First-principles data

LDA run on WSnS2Se2 [P-6m2] (remark: doubtful: it includes the strain energy of another functional's geometry) finished: formation energy = -0.39 eV/atom
PBEsol run on Mn2IrCo [C2/m], +1% biaxial strain in the (001) plane (remark: not the ground state; doubtful) finished: net magnetic moment = 0.23 μB/atom
RPBE run on Zn2SSe [P-4m2] finished: elastic constant C33 = 74.96 GPa, elastic constant C44 = 32.97 GPa, Poisson's ratio (Hill average) = 0.319, longitudinal speed of sound in a polycrystal = 4.516 km/s, transverse speed of sound in a polycrystal = 2.330 km/s, elastic Debye temperature = 275.1 K
PET-MAD-S 1.6 (machine-learned potential) run on MgZnO2 (magnesium zinc oxide) [R3m], (0001) biaxial strain, ε = +0.8% finished: energy relative to the unstrained cell = 1.127 meV/atom, mean in-plane stress, positive in tension = 1.985 GPa
PBE run on ZrTi7N4 (zirconium titanium nitride) [Amm2] finished: volume = 12.9 Å³/atom
MACE-MPA-0 (machine-learned potential) run on LiCoAl2 intermetallic [Fm-3m] finished: bulk modulus = 105 GPa
rev-vdW-DF2 run on GeSb2Se4 [R-3m] finished: energy relative to the I-4m2 structure = 109.8 meV/atom
LDA run on MgCdZn6O8 (magnesium cadmium zinc oxide) [Cm], (001) biaxial strain, ε = -0.5% finished: mean electron effective mass = 0.16 m_e
r²SCAN run on Sr2CaTi3O9 (strontium calcium titanium oxide) [P4/mmm] finished: formation energy = -3.43 eV/atom
PBEsol run on γ-germanium(IV) nitride finished: bulk modulus = 235 GPa; vs experimental value: bulk modulus 295 GPa (powder, high-pressure equation of state)
vdW-DF-C09 run on Sn2W2Se7Te [P3m1] finished: density of states within about 0.4 eV of the Fermi level = 0.282 states/eV per atom
PET-OMat-S (machine-learned potential) run on InGaAsSb [R3m], +0.5% biaxial strain in the (0001) plane finished: energy relative to the unstrained cell = 0.503 meV/atom, mean in-plane stress, positive in tension = 0.530 GPa
PBE run on hcp Cu [P63/mmc] finished: bulk modulus = 138 GPa; vs experimental value: Cu (Fm-3m): bulk modulus 140 GPa (293 K, soft)
PBE run on HgCdSSe [P3m1], (0001) biaxial strain, ε = +2% finished: volume = 29.1 Å³/atom
PBE+D2 run on Mo2S2SeTe [P3m1] finished: volume = 20.4 Å³/atom
PBEsol run on Sr4ZrTi3O12 (strontium zirconium titanium oxide) [Pmmm], biaxially strained by +1% in the (010) plane, cell otherwise fixed (remark: doubtful) finished: hole mass (harmonic mean over directions) = 1.230 m_e
HSE06@PBE run on SnPI [Cm], [010], [001] shear strain component = +1.12% finished: calculated smallest direct gap = 1.077 eV
HSE06 run on stannic oxide [P6222] finished: calculated band gap = 3.66 eV; vs experimental value: SnO2 (P42/mnm): band gap 3.6 eV (0 K)
r²SCAN run on Ba3Ti2SnO9 (barium titanium tin oxide) [Amm2] finished: calculated smallest direct gap = 2.831 eV
PBEsol run on Sn3SiGe4 [P3m1], biaxially strained by -3.6% in the (11-20) plane, cell otherwise fixed finished: mean distance to the nearest neighbour = 2.463 Å, shortest distance from Sn to its first shell of neighbours = 2.546 Å, longest distance from Sn to its first shell of neighbours = 2.739 Å
LDA run on Fe2PtNi intermetallic [Pmm2] finished: net magnetic moment = 1.51 μB/atom
PBEsol run on MnFePtPd5 intermetallic [Pmmm], same cell size and shape as MnFePtNi5 finished: net magnetic moment = 1.01 μB/atom
HSEsol run on Cd2AsBr [P3m1] finished: calculated band gap = 0.00 eV
PBEsol run on Pd2TeSe3 [P21], +2.4% biaxial strain in the (010) plane finished: longest distance from Se to its first shell of neighbours = 2.711 Å, strain normal to the (010) plane = -2.379 %